Simulation summary

DFT-PBEsol run on rhombohedral Ca₃Sn₂GeF₁₈ [R32] finished: computed smallest direct gap = 5.538 eV
DFT (LDA) run on hexagonal SiO₂ [P6₂22] finished: energy of formation = -3.14 eV/atom; vs measured: SiO2 (alpha quartz, P3121): formation enthalpy -910.94 kJ/mol
DFT (r2SCAN) run on HfZrCuAgSn4 [Pmm2] finished: energy of formation = -0.23 eV/atom
PET-OMAD-S (machine-learned potential) run on tetragonal Nb₈Al [I4/mmm], in the Nb₈In lattice finished: elastic constant C44 = 23.54 GPa, Poisson's ratio (Hill average) = 0.441
HSEsol run on tetragonal Ba₂CaF₆ [I4/mmm] finished: computed band gap = 8.19 eV
hybrid DFT (HSE06) run on H2NiO2 [P-3m1] finished: computed band gap = 4.64 eV; vs measured: optical gap 3.7 eV (approximate, p-type, discharged electrode material, optical absorption)
HSE06+D3 run on orthorhombic CH₄N₂O [Pnma] finished: density = 1.528 g/cm³, mean distance to the nearest neighbour = 1.074 Å, lattice constant a = 7.579 Å, lattice constant b = 7.105 Å, lattice constant c = 4.848 Å, mean distance from the O site to its first shell of neighbours = 1.259 Å
r2SCAN0 run on PbZnSe2 [I-42d] finished: computed band gap = 2.47 eV
DFT-PBEsol run on monoclinic SnMoSSe₃ [Pm] (remark: doubtful: it includes the strain energy of another functional's geometry) finished: energy of formation = -0.34 eV/atom
MACE-MPA-0 (machine-learned potential) run on tetragonal TaRu [P4/mmm], at 8 gigapascals finished: volume = 15.5 Å³/atom; vs measured: TaRu (P4/mmm) at ambient pressure: volume 15.79 Å³/atom (diffraction)
WC run on rhombohedral Ca₂Rh₃Zn [R3̄m] finished: density of states within about 0.2 eV of the Fermi level = 0.900 states/eV per atom
r2SCAN+rVV10 run on HfSn₂S₆, sheet finished: electron affinity = 5.58 eV
DFT-PBEsol run on monoclinic La₄VP₂Se [P2/m] (remark: not the ground state) finished: net moment = 0.46 μB/atom
rev-vdW-DF2 run on RbMnP [P4/nmm] (remark: doubtful: this method may have relaxed the cell to another structure than the given one) finished: density of states within about 0.2 eV of the Fermi level = 0.528 states/eV per atom, largest spin moment on one atom = 2.699 μB; vs measured: ordered moment 3.87 μB (powder, for Mn, 12.5 K, neutron diffraction)
r2SCAN+SOC run on K2ZrTaN6 [P4/mmm], P4/mmm order with 33% unlike pairs finished: computed band gap = 0.00 eV
DFT (r2SCAN) run on tetragonal Nb₃Al₂ [P4/mbm] finished: volume = 17.1 Å³/atom